When trigonal ordered Ga0.75Al0.25N [P3m1, No. 156] (-1.2% biaxial strain in the (0001) plane) is calculated with DD-r2SCANH, the theoretical electronic band gap is 4.22 eV. Experiment gives Ga0.75Al0.25N (alloy, P63mc) a band gap of 3.95 eV (film, 106 nm, 300 K, spectroscopic ellipsometry).
When ZrMo2O8 [C2/c] (+2% uniaxial strain along [100]) is calculated with HSE06, the theoretical electronic band gap is 4.35 eV.
When tetragonal Ta8AlGaGe2 [P422, No. 89] (+2.4% biaxial strain in the (001) plane, other dimensions held) is calculated with HISS+SOC, the theoretical electronic band gap is 0.00 eV.
When hexagonal Sr2Hg2PAs [P-6m2, No. 187] is calculated with rSCAN, the theoretical electronic band gap is 0.00 eV.